First-principles data

| crystal | symmetry | case | functional | remark | result | expt. |
|---|---|---|---|---|---|---|
| rhombohedral MgNiO2 | #166 | - | DFT (PBE) | - | maximum site-projected spin moment 1.548 Bohr magnetons | - |
| Bi2FeAlO6 | R3 | +4.5% shear strain between [1-100] and [0001] | SCAN | - | maximum site-projected spin moment 4.103 Bohr magnetons | - |
| rhombohedral CoMn | #166 | +2.4% shear deformation between [11-20] and [0001] | DFT (PBEsol) | doubtful | maximum site-projected spin moment 0.000 Bohr magnetons; elastic strain energy 2.671 meV/atom; shear stress τ 3.531 GPa | - |
| monoclinic VCuI2F | #12 | under an applied pressure of 6 GPa | rev-vdW-DF2+U | doubtful: differences from other cells or methods may come from unequal k-meshes, smearings or other settings | maximum site-projected spin moment 2.622 Bohr magnetons | - |
| tetragonal Ti8Mn2NiCu | #123 | - | DFT (PBE) | - | maximum site-projected spin moment 0.010 Bohr magnetons | - |
| tetragonal Ba2RuNbO6 | #123 | under an applied pressure of 7.5 GPa | HSEsol | - | maximum site-projected spin moment 0.670 Bohr magnetons | - |
| orthorhombic CuCoGeO4 | #74 | - | PBE+U | - | maximum site-projected spin moment 2.530 Bohr magnetons | - |
| cubic Na2OsBr6 | #225 | - | HSEsol | - | maximum site-projected spin moment 1.264 Bohr magnetons | - |
| orthorhombic SrVGe2O7 | #63 | - | PBE+U | - | maximum site-projected spin moment 1.070 Bohr magnetons | - |
| monoclinic manganese(II) tungstate (MnWO4) | #13 | (100) in-plane biaxial strain of +3% | DFT (PBE) | - | maximum site-projected spin moment 4.444 Bohr magnetons | unstrained MnWO4 (P2/c): ordered moment = 4.42 μB (for Mn) |
| CaFeSi2O6 hedenbergite | - | ε = -2.25% along [001], all other strain components zero | DFT (PBEsol) | - | maximum site-projected spin moment 3.580 Bohr magnetons; elastic strain energy 4.285 meV/atom; tension-positive uniaxial stress -5.182 GPa | - |
| monoclinic CaTiCl5 | #15 | - | DFT (LDA) | - | maximum site-projected spin moment 1.045 Bohr magnetons | - |
| Sc2TiBiO6 | R3 | +2.4% biaxial strain in the (11-20) plane | DFT (PBE) | - | maximum site-projected spin moment 0.921 Bohr magnetons | - |
| orthorhombic ScVGe2O7 | #67 | - | DFT (r2SCAN) | - | maximum site-projected spin moment 1.880 Bohr magnetons | - |
| rhombohedral V3MoO6 | #146 | - | DFT (LDA) | - | maximum site-projected spin moment 1.183 Bohr magnetons | - |
| FeInO2Cl2 | - | sheet | HSEsol | - | maximum site-projected spin moment 4.203 Bohr magnetons | - |
| tetragonal RuFeAl2 | #123 | under an applied pressure of 4 GPa | DFT (PBE) | doubtful | maximum site-projected spin moment 0.813 Bohr magnetons | - |
| rhombohedral Ca3Fe6NiB2 | #166 | - | DFT (PBE) | - | maximum site-projected spin moment 2.070 Bohr magnetons | - |
| tetragonal scandium chromite (ScCrO3) | #99 | under an applied pressure of 6 GPa | DFT (r2SCAN) | - | maximum site-projected spin moment 2.700 Bohr magnetons | ScCrO3 (Pnma): ordered moment = 2.7 μB (for Cr, at 1.5 K, by neutron diffraction, on a powder) |
| tetragonal Pb2MnHgO4 | #123 | under an applied pressure of 5 GPa | DFT (PBE) | - | maximum site-projected spin moment 2.527 Bohr magnetons | - |
| tetragonal LaVO2S | #123 | under an applied pressure of 4 GPa | DFT (PBEsol) | doubtful | maximum site-projected spin moment 0.365 Bohr magnetons | - |
| La2FeAlO6 | R-3 | +1.6% biaxial strain in the (0001) plane | rSCAN | doubtful: the cells may be in different spin or electronic states, so their differences needn't come from the stated change | maximum site-projected spin moment 4.090 Bohr magnetons | - |
| trigonal MnZn4S5 | #156 | ordered, space group P3m1, 20% unlike pairs | DFT (PBE) | - | maximum site-projected spin moment 4.198 Bohr magnetons | - |
| manganese(II) titanate-II | - | (0001) in-plane biaxial strain of -2.25% | DFT (PBEsol) | - | maximum site-projected spin moment 3.940 Bohr magnetons; elastic strain energy 10.14 meV/atom; direction-averaged in-plane stress σip (positive for tension) -6.481 GPa | unstrained MnTiO3 (R3c): ordered moment = 3.9 μB (for Mn, at 2 K, by neutron diffraction) |